First-principles data

* Au2GaSn2 (Cmc21): r2SCAN Debye temperature from elastic constants 177.1 K
* Pd2InSn (Pmmm): PET-MAD-S 1.6 (machine-learned potential) lowest q = 0 optical phonon frequency ν_opt (minus sign if imaginary) -45.13 cm^-1
* MgTl2HfTe4 (P42/mcm): LDA mean density of states in a window of roughly ±0.4 eV centred on EF 0.300 states/eV per atom
* C40 CrSi2, uniaxial strain ε = +0.5% along [0001]: PBEsol (remark: without LO-TO splitting) top zone-centre optical mode 480 cm^-1 [experiment: CrSi2 (P6222): highest zone-centre phonon 456 cm⁻¹ (the highest Raman-active mode, at 295 K, by Raman spectroscopy, on a single crystal)]
* ZrTi3O8 (Pm), uniaxial strain ε = -1.2% along [010]: r2SCAN+rVV10 hole effective mass mh* harmonically averaged over directions 1.570 mₑ
* Ge4SnSTe4 (R-3m): PBEsol volume 25 Å³/atom
* C6H3Cl3 (C2/c), -2.4% (001) biaxial strain: GW (G0W0 from r2SCAN) calculated Eg (direct) 6.383 eV
* wolframite-type NiMoO4 (P2/c), -2% (001) biaxial strain: r2SCAN maximum site-projected spin moment 1.618 Bohr magnetons, energy relative to the unstrained structure 8.232 meV atom⁻¹, mean in-plane normal stress in the tension-positive convention -6.098 GPa [experiment: unstrained NiMoO4 (C2/m): ordered moment 1.62 μB (for Ni, 1.5 K, neutron powder diffraction)]